DFT results

## MgScAlO4 (Imma)
r2SCAN results
remark: without LO-TO splitting
highest phonon wavenumber at q = 0 (without LO–TO splitting): 693 1/cm
lab value: MgScAlO4 (alloy, R-3m): highest zone-centre phonon = 840 cm⁻¹ (polarised Raman scattering)

## Ga2 Te4 Zn1 (R-3m)
r2SCAN+D3(BJ) results
remark: without LO-TO splitting
highest phonon wavenumber at q = 0 (without LO–TO splitting): 261 1/cm

## Cs2 F4 Sr1 (I4/mmm), +0.5% biaxial strain in the (001) plane
PET-OMAD-S+D3(BJ) (machine-learned potential) results
remark: without LO-TO splitting
highest phonon wavenumber at q = 0 (without LO–TO splitting): 376 1/cm

## Co4 Nb1 Sc1 (F-43m), +2% biaxial strain in the (110) plane
r2SCAN results
remark: without LO-TO splitting
highest phonon wavenumber at q = 0 (without LO–TO splitting): 328 1/cm